{"formula": "fluorite-type CoSi2", "sg": "Fm-3m", "xc": "r²SCAN", "V/N [A^3/atom]": 12.5, "observed": "volume = 12.87 Å³/atom (diffraction)"}
{"formula": "orthorhombic Cd2Mg2RbKCs2Sb4", "sg": "Fmm2", "case": "+2.4% uniaxial strain along [100]", "xc": "PBEsol+D3(BJ)", "calculated smallest direct gap [eV]": 0.212}